cubic Th4AsP3 in Im-3m, cubic | DFT-r2SCAN | N(E) within ~0.4 eV of E_F 0.647 states/eV per atom
hexagonal Na3Sb in P63/mmc, (0001) surface, 9.5 Å film | DFT-PBE | surface energy γ 0.26 J m⁻²
tetragonal Fe2BaS4 (100) surface in I4/m, tetragonal, film thickness 10.9 Å | DFT-PBE (remark: doubtful) | vacuum work function 4.43 eV
monoclinic ZrPbSe3 in Cm, monoclinic | DFT-r2SCAN (remark: doubtful: the average over energy may be far from the value at the Fermi level itself, and can even change the other way) | N(E) within ~0.4 eV of E_F 0.184 states/eV per atom
MnPdNiAl in P4mm, (110) surface, 8.3 Å film | DFT-PBEsol | magnetic moment 1.10 μ_B/atom
rhombohedral NbTaLi2O6 (11-20) surface in R-3, rhombohedral, film thickness 7.7 Å | AM05 (remark: doubtful: it includes the strain energy of another functional's geometry) | surface energy γ 1.19 J m⁻²
hexagonal chromium nitride (11-20) surface in P-6m2, hexagonal, film thickness 7.9 Å | PET-OMat-S (machine-learned potential) | surface energy γ 2.48 J m⁻²
beta-silicon nitride in P63/m, hexagonal | PBEsol+D3(BJ) (remark: doubtful: it includes the strain energy of another functional's geometry) | E_form -1.43 eV/atom; vs experiment: formation enthalpy = -828 kJ/mol (powder, 298.15 K, fluorine combustion calorimetry)